{"formula": "Sr3Hg3Sn2", "sg": "Cmcm", "xc": "r2SCAN", "mean energy of a set of vacancies [eV]": 1.03}
{"formula": "rhombohedral BiFeO3", "sg": "R3c", "case": "(11-20) surface, on: cation", "xc": "r²SCAN+U", "remark": "with the H2O split", "adsorption energy of H2O on a metal or metalloid ion [eV]": -1.59, "adsorption energy of CO on a metal or metalloid ion less that of H2O [eV]": 1.25}
{"formula": "LaAl2Si2", "sg": "P-3m1", "xc": "r2SCAN", "formation energy [eV per atom]": -0.46}
{"formula": "Eu2SiS4", "sg": "P21/m", "xc": "r2SCAN", "volume [Å³ per atom]": 23.7, "experiment": "volume 23.94 Å³/atom (diffraction)"}
{"formula": "Y3Pd4", "sg": "R-3", "case": "(10-10) face", "xc": "r2SCAN", "surface energy [J/m²]": 1.23}
{"formula": "Zr6PtPb2", "sg": "P-62m", "xc": "r²SCAN+rVV10", "magnetic moment [μB per atom]": 0.00}
{"formula": "Cu2ZnGeTe3S", "sg": "Cm", "case": "(221) face", "xc": "r²SCAN+rVV10", "surface energy [J/m²]": 0.53}
{"formula": "GaTi3N2", "sg": "P63/mmc", "case": "(10-10) face", "xc": "r2SCAN", "remark": "on (10−10), O next to Ti, H to Ga and Ti", "barrier to splitting adsorbed H2O in r2SCAN [eV]": 0.34, "energy of H2O's fragments side by side in r2SCAN [eV]": -1.76, "transition-state energy for splitting H2O in r2SCAN [eV]": -0.461}
{"formula": "thorium nitride iodide (ThNI)", "sg": "R-3m", "xc": "r²SCAN+D4", "bulk modulus [GPa]": 39}
{"formula": "K2ZnTiO4", "sg": "Pca21", "xc": "HSE06", "computed least direct gap [eV]": 5.49}
{"formula": "Mg8Sn", "sg": "I4/mmm", "case": "(411) face", "xc": "r2SCAN", "work function [eV]": 3.72}
{"formula": "beta′-molybdenum(VI) oxide", "sg": "P21/c", "xc": "r²SCAN+U", "density [g/cm³]": 4.47, "energy above competing phases [meV/atom]": -37, "experiment": "MoO3 (orthorhombic, Pnma): density 4.69 g/cm³"}
{"formula": "CuInAl4S8", "sg": "R3m", "xc": "r2SCAN", "shear modulus [GPa]": 44, "Young's modulus [GPa]": 115}
{"formula": "Ca(OH)Cl", "sg": "P63mc", "xc": "r²SCAN+rVV10", "shear modulus [GPa]": 23, "Young's modulus [GPa]": 61}
{"formula": "Ag2HgSnSe3S", "sg": "Cm", "xc": "HSE06+D3", "magnetic moment [μB per atom]": 0.00}
{"formula": "Sn2Sb2Te5", "sg": "P-3m1", "xc": "r²SCAN+rVV10", "shear modulus [GPa]": 24, "Young's modulus [GPa]": 58}